Computed values

Q: What does PBEsol give for TaCo2Al (P4/mmm) (remark: without LO-TO splitting)?
A: The highest phonon wavenumber at q = 0 (without LO–TO splitting) is 349 1/cm.

Q: What does MACE-MPA-0 (machine-learned potential) give for monoclinic Mg3Zn3S2Se4 (Cm, #8) (+2% uniaxial strain along [010])?
A: The softest optical mode frequency at q = 0 (negative if unstable) is 51.85 1/cm.

Q: What does r2SCAN give for trigonal NaTl2GaF6 (P-3m1, #164)?
A: The static relative permittivity is 14.

Q: What does LDA (VWN) give for trigonal Li5Cd4 (P-3m1, #164) (on the lattice of Li5In4)?
A: The DOS near EF (about ±0.2 eV) is 0.386 states/eV per atom.

Q: What does PBEsol+D3(BJ) give for monoclinic selenium dioxide (SeO2) (C2/c, #15)?
A: The volume per atom is 15 Å^3/atom.
Experimentally, SeO2 (P42/mbc) has a volume of 14.58 Å³/atom (139 K, diffraction).

Task: estimate the r2SCAN result for tetragonal CuIn5S4Se4 (P-42m, #111).
Answer: softest optical mode frequency at q = 0 (negative if unstable) 44.66 1/cm, lattice thermal conductivity at room temperature, averaged over x, y and z 3.784 W m-1 K-1, lattice thermal conductivity perpendicular to the c axis at room temperature 4.056 W m-1 K-1, c-axis phonon thermal conductivity κph at room temperature 3.240 W m-1 K-1 and average lattice thermal conductivity of the isotopically pure crystal at room temperature 3.812 W m-1 K-1

Q: What does BLYP+SOC give for CuIn2PSe2 (I-4m2) (at 8 GPa)?
A: The softest optical mode frequency at q = 0 (negative if unstable) is 40.19 1/cm.

Q: What does evGW0@PBEsol give for monoclinic NaIn2GaBr4 (P2/m, #10)?
A: The computed smallest direct gap is 2.219 eV.